Mn2N (space group P63/mmc); vdW-DF-C09; mean atomic volume 9 A^3/atom
In2AlN2P (space group P3m1, #156); HSE06 hybrid DFT; calculated band gap E_g 0.0 eV
RbKLiP (space group P63mc); HSE06 hybrid DFT; ρ_calc 2.158 g/cm³; average nearest-neighbor distance 3.040 Å; lattice constant a 4.795 Å; length of lattice vector c 12.56 Å; mean bond length between the Li site and its 3 nearest neighbours 2.768 Å
HgZn4Se4Te (space group R3m); Stillinger-Weber (force field); single-crystal elastic constant C44 21.15 GPa; Voigt-Reuss-Hill Poisson ratio ν_VRH 0.333; v_L (polycrystal) 4.073 km s⁻¹; aggregate shear-wave velocity V_S 2.040 km s⁻¹; Debye temperature from elastic constants 234.0 K
NpCuPO (space group P4/nmm); GGA-PBEsol; magnetization M 0.8 μB per atom
Fe2B (space group I4/mcm), -1.2% biaxial strain in the (001) plane; r²SCAN+rVV10; mean density of states in a window of roughly ±0.2 eV centred on E_F 0.451 states/eV per atom; near-E_F spin polarization -44.19 %; maximum local spin moment 2.413 μ_B [measured: unstrained Fe2B (tetragonal CuAl2-type, I4/mcm): ordered moment 1.9 μB (for Fe)]
MnPd2 (space group C2/m, #12); PBEsol+DMFT; calculated band gap E_g 0.0 eV
Rb3CrO8 (space group I-42m); r2SCAN meta-GGA; maximum local spin moment 1.313 μ_B
Pb3ZrTi2O9 (space group Cmmm), at 6 GPa; GGA-PBEsol; mean atomic volume 12 A^3/atom
Mo2IrO6 (space group P-3m1, #164); DFT-LDA (remark: not the ground state); mean density of states in a window of roughly ±0.2 eV centred on E_F 0.444 states/eV per atom; near-E_F spin polarization -48.35 %; maximum local spin moment 1.503 μ_B
HfNi2Al5 (space group I4/mmm), -3% biaxial strain in the (001) plane; r2SCAN meta-GGA; lattice constant a 3.859 Å; length of lattice vector c 14.72 Å; ρ_calc 6.526 g/cm³; average nearest-neighbor distance 2.480 Å; min. Ni–1NN distance 2.397 Å; maximum first-shell Ni–neighbour separation r_max 2.737 Å
Nb3Fe (space group P4/mmm, #123); MACE-MPA-0 (machine-learned potential); E_f 0.0 eV atom⁻¹
InSc7N8 (space group R-3m, #166); SevenNet-0 (machine-learned potential) (remark: without LO-TO splitting); top zone-centre optical mode 640 1/cm
HfS2Br2 (space group C2/m), +1.5% biaxial strain in the (001) plane; DFT-LDA; calculated E_g (direct) 1.492 eV
CaSn2Te3 (space group P-3m1, #164), under biaxial strain of -2% in the (0001) plane; DFT-LDA; mean atomic volume 30 A^3/atom
MoNi5 (space group P-62m); TM; E_f 0.0 eV atom⁻¹
Sb3AuO6 (space group P2/m, #10); GGA-PBEsol (remark: doubtful: the gap is so narrow that the bands may be inverted); CBM effective mass 0.93 m_e
TaMo4S6Se4 (space group P3m1, #156); BEEF-vdW (remark: doubtful: it includes the strain energy of another functional's geometry); E_f -0.6 eV atom⁻¹
magnesium germanium phosphide (space group P-4m2, #115); PET-OMat-S (machine-learned potential); energy relative to the ordered I-42d structure 57.77 meV/atom
Zn7S5SeTe (space group R3m, #160); optPBE-vdW (remark: doubtful: it includes the strain energy of another functional's geometry); E_f -0.8 eV atom⁻¹
SrAs (space group C2/m, #12); r2SCAN meta-GGA; mean radius of the first coordination shell around the arsenic site 2.968 Å
CoAu3Cu (space group C2/c); PBEsol+DMFT (remark: not the ground state); maximum long-time d-shell magnetic moment in the paramagnetic phase 1.769 μ_B; largest instantaneous d-electron local moment 1.915 μ_B
InAl7As7P (space group Cm, #8), pressure: 6 GPa; GGA-PBEsol; orientationally averaged effective hole mass (harmonic average) 0.285 m_e
nitronium nitrate (nitrogen pentoxide), pressure: 1 GPa; rev-vdW-DF2; mean atomic volume 11 A^3/atom [measured: N2O5 (P63/mmc) at ambient pressure: volume 11.89 Å³/atom (diffraction)]
arsenic monosulfide (space group P-3m1, #164); SevenNet-l3i5+D3(BJ) (machine-learned potential); mean atomic volume 20 A^3/atom [measured: AsS (P21/c): volume 24.91 Å³/atom (296 K, diffraction)]
LaCo2Zn2 (space group I4/mmm, #139); MACE-MPA-0 (machine-learned potential); arithmetic mean of the Voigt and Reuss shear moduli 28.33 GPa; VRH Young's modulus 76.53 GPa; single-crystal elastic constant C11 125.9 GPa; single-crystal elastic constant C12 44.98 GPa; single-crystal elastic constant C13 76.02 GPa; single-crystal elastic constant C33 136.6 GPa
Hg2Tl4SeS (space group P2/m); GGA-PBEsol (remark: without LO-TO splitting); top zone-centre optical mode 162 1/cm
ZrCrGe (space group I4/mmm, #139), lattice parameters set to ZrVGe values; BEEF-vdW; mean density of states in a window of roughly ±0.2 eV centred on E_F 0.770 states/eV per atom; near-E_F spin polarization 17.88 %; maximum local spin moment 0.249 μ_B
Ti3Co5 (space group Cmmm); MEAM (force field) (remark: without LO-TO splitting); top zone-centre optical mode 320 1/cm
V4W (space group R-3m, #166), pressure: 1.5 GPa; r2SCAN meta-GGA; mean density of states in a window of roughly ±0.2 eV centred on E_F 1.369 states/eV per atom
C12H6N2O2S (space group P2_1/c, #14), pressure: 6 GPa; PET-OMAD-S+D3(BJ) (machine-learned potential); mean atomic volume 8 A^3/atom [measured: C12H6N2O2S (P21/c) at ambient pressure: volume 10.99 Å³/atom (120 K, diffraction)]
CuCoSe2 (space group P-4m2), on the lattice of MnCoSe2; rVV10; average nearest-neighbor distance 2.422 Å; mean bond length between the Cu site and its 8 nearest neighbours 2.543 Å